Calculated properties

compound	symmetry	system	functional	remark	result	experimental value
FeCr₄CuS₈	F4̄3m	-	DFT (LDA)	doubtful: it includes the strain energy of another functional's geometry	heat of formation -0.83 eV per atom	-
WSSe	P6̄m2	+0.8% biaxial strain in the (0001) plane	GFN1-xTB (tight binding)	-	mean atomic volume 18.1 Å^3/atom	-
NiCoFe₁₄	Cmmm	-1% biaxial strain in the (001) plane	DFT (PBEsol)	doubtful	elastic strain energy 3.075 meV atom⁻¹	-
Bi₂Pt₂ZrSr	R3m	-	PET-MAD-S 1.6 (machine-learned potential)	-	Voigt–Reuss–Hill shear modulus 31.16 GPa; VRH-averaged elastic modulus E 80.52 GPa; elastic modulus C11 133.3 GPa; elastic modulus C12 58.82 GPa; elastic modulus C13 40.63 GPa; elastic modulus C33 71.49 GPa	-
PtTe₂	P3̄m1	+1% biaxial strain in the (10-10) plane	PBE+D3(BJ)	-	mean atomic volume 24.5 Å^3/atom	unstrained PtTe2 (P-3m1): volume = 24.43 Å³/atom (diffraction)
TiHfN	Cmmm	-1.2% uniaxial strain along [010]	r2SCAN+SOC	-	density of states within about 0.2 eV of the Fermi energy 0.406 states/eV per atom	-
CrNiCl3Br3	R3	-	DFT (LDA)	-	density of states within about 0.2 eV of the Fermi energy 0.793 states/eV per atom; DOS spin polarization near EF -58.84 %; maximum site-projected spin moment 2.479 μ_B	-
Au₂BaO₄	I4₁/a	-	DFT (r2SCAN)	-	crystal density 9.174 g/cm^3; avg. NN distance rNN 2.117 angstrom; unit cell dimension a 6.471 angstrom; lattice constant c 10.29 angstrom; mean distance d_avg of the 8 nearest atoms from the Ba site 2.766 angstrom	a = 6.43 Å (single crystal, single-crystal X-ray diffraction)
cubic perovskite TiBaO₃	-	-4.5% biaxial strain in the (001) plane, other dimensions held	DFT (r2SCAN)	-	effective mass of electrons 0.56 mₑ	unstrained TiBaO3 (P4mm): electron mass = 6.5 m_e
GaN	P6̄m2	-	PET-OMat-S (machine-learned potential)	doubtful: it includes the strain energy of another functional's geometry	heat of formation 0.39 eV per atom	GaN (P63mc): formation enthalpy = -160 kJ/mol
VOBr	-	freestanding sheet, +1.5% biaxial strain in its plane	hybrid DFT (HSE06)	doubtful: this k-mesh is coarse for a metal	E_vac − E_CBM 4.52 eV	-
K5Cl4I	R-3m	at 1 GPa	DFT (PBEsol)	without LO-TO splitting	maximum zone-center phonon frequency (no LO-TO splitting) 200 cm^-1	-
In₅NP₃As	Cm	-	PET-OMat-S (machine-learned potential)	-	mean atomic volume 24.6 Å^3/atom	-
4H-MnBaO₃	-	+3% biaxial strain in the (11-20) plane	hybrid DFT (HSE06)	not the ground state	maximum site-projected spin moment 3.011 μ_B	MnBaO3 (P63cm): ordered moment = 1.31 μB (for Mn, at 1.7 K, by neutron diffraction, on a powder)
GaPd₂	P6̄2m	-	PET-OMat-S (machine-learned potential)	without LO-TO splitting	maximum zone-center phonon frequency (no LO-TO splitting) 215 cm^-1	-
In₂SbAs	P4̄m2	-	DFT (PBE)	-	mean atomic volume 33.5 Å^3/atom	-
CdRb₂F₂Cl₂	P4/mmm	on the lattice of K2CdF2Cl2	rev-vdW-DF2	-	theoretical minimum direct energy gap 3.735 eV	-
Sc₂Se₂Te	-	freestanding sheet	DFT (PBE)	-	unit cell dimension a 3.950 angstrom; avg. NN distance rNN 2.754 angstrom; separation of the outermost nuclei along the surface normal 6.475 angstrom; shortest Sc–neighbor distance in the first coordination shell 2.629 angstrom; distance from scandium to the furthest atom in its first coordination sphere 2.889 angstrom	-
V2NPO	P2/m	-	DFT (PBEsol)	-	heat of formation -1.06 eV per atom	-
MoVO₅	I4mm	on the lattice of HfMoO5	DFT (PBEsol)	-	density of states within about 0.2 eV of the Fermi energy 0.372 states/eV per atom	-
t-ZrO₂	-	at 2 GPa	rigid-ion Morse (force field)	doubtful: this method may have relaxed the cell to another structure than the given one	mean atomic volume 10.9 Å^3/atom	ZrO2 (P42/nmc) at ambient pressure: volume = 11.13 Å³/atom (diffraction)
Pb₂STe	Pm	-	DFT (PBE)	-	effective mass of electrons 0.67 mₑ	-
NbBa₂ScO₆	P4/mmm	+1.5% biaxial strain in the (001) plane	PET-MAD-S 1.6 (machine-learned potential)	-	elastic strain energy 6.145 meV atom⁻¹; avg. in-plane stress (+ = tension) 4.551 GPa	-
YScN₂	P4/mmm	-	MS2	-	theoretical minimum direct energy gap 0.330 eV	-
Ta₂O₅	Pmmn	-	DFT (PBE)	-	theoretical minimum direct energy gap 2.553 eV	Ta2O5 (Amm2): band gap = 4.0 eV (powder, diffuse reflectance)
NiCoRuSi₆	P3m1	-	MACE-MPA-0 (machine-learned potential)	without LO-TO splitting	maximum zone-center phonon frequency (no LO-TO splitting) 358 cm^-1	-
CsCl-type RuTi	-	-2.4% biaxial strain in the (001) plane, other dimensions held	DFT (r2SCAN)	-	density of states within about 0.2 eV of the Fermi energy 0.228 states/eV per atom; ⟨vF⟩ 7.811 10⁵ m/s; elastic strain energy 33.62 meV atom⁻¹; avg. in-plane stress (+ = tension) -15.38 GPa	-
CoMnV₂As₂	R3m	-	MACE-MPA-0 (machine-learned potential)	-	mean atomic volume 14.4 Å^3/atom	-
Ni	-	-	WC	-	incompressibility 212 GPa	bulk modulus = 188 GPa (fcc, 0 K)
Zn₂CdTe₃	P6₃mc	-	DFT (r2SCAN)	-	incompressibility 45 GPa	-
PbZnS2	R-3m	-3% biaxial strain in the (0001) plane	AM05	-	directionally averaged hole effective mass (harmonic mean) 0.364 mₑ	-
V₂Cd₂CaO₇	Cmc2₁	-	PBE+U	-	unit cell dimension a 19.10 angstrom; length of lattice vector b 5.442 angstrom; lattice constant c 5.500 angstrom	-